First-principles data

crystal; space group; system; method; remark; result; expt.
orthorhombic CsPbI2Br; Pmmm, orthorhombic; optimization started from an orthorhombic Pmmm cell; PBEsol; -; "length of lattice vector a 4.541 Å; unit cell dimension b 5.804 Å; c-axis lattice parameter 8.310 Å; crystal density 5.109 g/cc; mean nearest-neighbour (NN) spacing 3.275 Å; shortest Pb–X distance (X any atom) 2.902 Å"; -
Mo2O3S3; C2/m; -; PBEsol; -; "length of lattice vector a 8.463 Å; unit cell dimension b 9.336 Å; c-axis lattice parameter 3.761 Å; crystal density 3.756 g/cc; mean nearest-neighbour (NN) spacing 2.047 Å; lattice parameter β (conventional cell) 90.04 deg"; -
hexagonal Al2SeS; P-6m2, hexagonal; -; PBE+D3(BJ); -; "length of lattice vector a 3.636 Å; c-axis lattice parameter 15.99 Å; crystal density 2.993 g/cc; mean nearest-neighbour (NN) spacing 2.382 Å; shortest S–X distance (X in the first shell) 2.337 Å; maximum first-shell bond length around sulfur 2.337 Å"; -
RuCoSi4; R-3m; -; PBEsol; -; "length of lattice vector a 3.742 Å; c-axis lattice parameter 20.33 Å; crystal density 5.503 g/cc; mean nearest-neighbour (NN) spacing 2.309 Å"; -
MoSi2-type Au2Al; I4/mmm; -1% uniaxial strain along [001]; PBEsol; -; "length of lattice vector a 3.339 Å; c-axis lattice parameter 8.676 Å; crystal density 14.46 g/cc; mean nearest-neighbour (NN) spacing 2.728 Å; shortest Al–X distance (X in the first shell) 2.728 Å; maximum first-shell bond length around aluminum 3.339 Å"; -
cubic Sr2ZrTiO6; Fm-3m, cubic; -; PBEsol; -; "length of lattice vector a 8.018 Å; crystal density 5.288 g/cc; mean nearest-neighbour (NN) spacing 2.136 Å; shortest Zr–X distance (X in the first shell) 2.063 Å; maximum first-shell bond length around zirconium 2.063 Å"; -
tetragonal Ta2WRu9; P4/mmm, tetragonal; +1% isotropic strain within the (001) plane; PBEsol; -; "length of lattice vector a 3.877 Å; c-axis lattice parameter 11.43 Å; crystal density 14.06 g/cc; mean nearest-neighbour (NN) spacing 2.701 Å; shortest W–X distance (X in the first shell) 2.685 Å; maximum first-shell bond length around tungsten 2.741 Å"; -
beta-quartz SiO2; -; -; PBEsol; doubtful; length of lattice vector a 5.086 Å; a = 5.01, c = 5.47 Å (β-quartz)
hexagonal MnPtGa; P63/mmc, hexagonal; [1-100] axis strained uniaxially by +0.5%; PBEsol; -; "length of lattice vector a 4.308 Å; c-axis lattice parameter 5.330 Å; crystal density 12.44 g/cc; mean nearest-neighbour (NN) spacing 2.542 Å; shortest Mn–X distance (X in the first shell) 2.665 Å; maximum first-shell bond length around manganese 2.834 Å"; unstrained MnPtGa (P63/mmc): a = 4.331, c = 5.574 Å (300 K, neutron powder diffraction)
orthorhombic Ag3Cu3Sn2; Pmm2, orthorhombic; +2% isotropic strain within the (001) plane; PBEsol; -; "length of lattice vector a 4.580 Å; unit cell dimension b 5.917 Å; c-axis lattice parameter 4.827 Å; crystal density 9.543 g/cc; mean nearest-neighbour (NN) spacing 2.726 Å; shortest Ag–X distance (X in the first shell) 2.715 Å"; -
monoclinic TaW3Ag; Cm, monoclinic; [001] axis strained uniaxially by +2%; r2SCAN; -; "length of lattice vector a 13.28 Å; unit cell dimension b 4.565 Å; c-axis lattice parameter 2.771 Å; crystal density 16.76 g/cc; mean nearest-neighbour (NN) spacing 2.731 Å; shortest Ag–X distance (X in the first shell) 2.771 Å"; -
monoclinic VWSi4; C2/m, monoclinic; -; PBE; -; "length of lattice vector a 8.459 Å; unit cell dimension b 3.195 Å; c-axis lattice parameter 6.357 Å; crystal density 7.240 g/cc; mean nearest-neighbour (NN) spacing 2.577 Å; lattice parameter β (conventional cell) 112.0 deg"; -
rhombohedral Gd6WO12; R-3, rhombohedral; -; PBE+U; -; "length of lattice vector a 10.01 Å; c-axis lattice parameter 9.561 Å"; -
orthorhombic HgSnSeTe; Ima2, orthorhombic; at p = 3 GPa; PBE; -; "length of lattice vector a 7.134 Å; unit cell dimension b 7.384 Å; c-axis lattice parameter 8.054 Å; crystal density 8.233 g/cc; mean nearest-neighbour (NN) spacing 2.840 Å; shortest Se–X distance (X in the first shell) 2.740 Å"; -
Si5C3Ge2; Cm; +2.4% uniaxial strain along [001]; PBEsol; -; "length of lattice vector a 12.13 Å; unit cell dimension b 3.108 Å; c-axis lattice parameter 8.856 Å; crystal density 3.839 g/cc; mean nearest-neighbour (NN) spacing 2.012 Å; shortest C–X distance (X in the first shell) 1.860 Å"; -
trigonal NbMo3S7Se; P3m1, trigonal; -0.5% isotropic strain within the (0001) plane; PBE+D3(BJ); -; "length of lattice vector a 3.186 Å; c-axis lattice parameter 24.17 Å; crystal density 5.347 g/cc; mean nearest-neighbour (NN) spacing 2.423 Å; shortest Nb–X distance (X in the first shell) 2.440 Å; maximum first-shell bond length around niobium 2.442 Å"; -